When O2Si (space group Fddd) is calculated with optB86b-vdW, the volume per atom is 13.9 A^3/atom. Experimentally, O2Si (P3121) has a volume of 12.56 Å³/atom (diffraction). When TiW4 (space group C2/m) (-0.75% uniaxial strain along [010]) is calculated with EAM (force field), the volume per atom is 16.2 A^3/atom. We ran DFT (PBE) on Ge3Si2Sn (space group Cc) and found that its volume per atom is 24.3 A^3/atom. When Ta2NbCN2 (space group Pm) (+3% biaxial strain in the (100) plane) is calculated with PET-OMat-S (machine-learned potential), the volume per atom is 12.3 A^3/atom. When ordered GaSe0.5S0.5 (space group P-6m2) is calculated with PBE+D3(BJ), the volume per atom is 22.8 A^3/atom. We ran SevenNet-0 (machine-learned potential) on Cr2FeCoO6 (space group R3) (-0.5% biaxial strain in the (11-20) plane) and found that its volume per atom is 10.2 A^3/atom. We ran DFT (PBEsol) on Cu5Ni (space group C2/m) (+1% biaxial strain parallel to (001)) and found that its volume per atom is 11.2 A^3/atom. When cubic perovskite O3SnSr is calculated with DFT (PBEsol), the volume per atom is 13.7 A^3/atom. In experiments on O3SnSr (Pnma), the volume is 13.07 Å³/atom (diffraction). When Hg3Ni4Sn3 (space group P2/m) (+0.75% biaxial strain parallel to (001)) is calculated with DFT (PBE), the volume per atom is 18.6 A^3/atom. When BaPd2SbBi (space group Pmm2) is calculated with DFT (PBE), the volume per atom is 26.1 A^3/atom. When MoO6Re (space group P4/nmm) is calculated with r2SCAN meta-GGA, the volume per atom is 13.5 A^3/atom. When NiAs-type PtSb is calculated with SCAN, the volume per atom is 20.3 A^3/atom. When PtSb (P63/mmc) is measured, the volume is 20.20 Å³/atom (diffraction). We ran r2SCAN meta-GGA on AlB2-type B2Hf and found that its volume per atom is 9.9 A^3/atom. As measured, it has a volume of 9.90 Å³/atom (diffraction). When GeS2Sb2Te2 (space group R3m) (under an applied pressure of 4 GPa) is calculated with DFT-LDA, the volume per atom is 23.3 A^3/atom. We ran DFT (PBE) on Fe (space group Fm-3m) (without spin polarization) and found that its volume per atom is 10.3 A^3/atom. Measurements on Fe (Fm-3m) find a volume of 11.58 Å³/atom (diffraction). When wurtzite CdS (space group P63mc) is calculated with r2SCAN meta-GGA, the volume per atom is 25.5 A^3/atom. In experiments on it, the volume is 25.12 Å³/atom (diffraction). We ran DFT (PBE) on alpha′-CoFe (-3.6% biaxial strain parallel to (001)) and found that its volume per atom is 11.3 A^3/atom. As measured, unstrained CoFe (Pm-3m) has a volume of 11.66 Å³/atom (diffraction). We ran DFT (PBEsol) on Mo3TaTi2 (space group Cmmm) and found that its volume per atom is 15.7 A^3/atom. We ran r2SCAN meta-GGA on B2 AlRu and found that its volume per atom is 13.3 A^3/atom. Experimentally, AlRu (Pm-3m) has a volume of 13.39 Å³/atom (diffraction). We ran DFT-LDA on SrCaO2 (space group R-3m) and found that its volume per atom is 14.7 A^3/atom. We ran DFT-LDA on Li2NbO6Ta (space group R3) (under an applied pressure of 3 GPa) and found that its volume per atom is 10.0 A^3/atom. When AlCl3 (space group Pm-3m) is calculated with DFT (PBE), the volume per atom is 25.8 A^3/atom. Experiment gives AlCl3 (C2/m) a volume of 22.09 Å³/atom (diffraction). When Ni4P4SrZr (space group C2/m) (-0.5% biaxial strain parallel to (100)) is calculated with PET-OMat-S (machine-learned potential), the volume per atom is 14.1 A^3/atom. When hexagonal La2O3 (uniaxial strain ε = -1.5% along [1-100]) is calculated with MACE-MPA-0 (machine-learned potential), the volume per atom is 16.5 A^3/atom. Experimentally, unstrained La2O3 (Ia-3) has a volume of 18.62 Å³/atom (diffraction).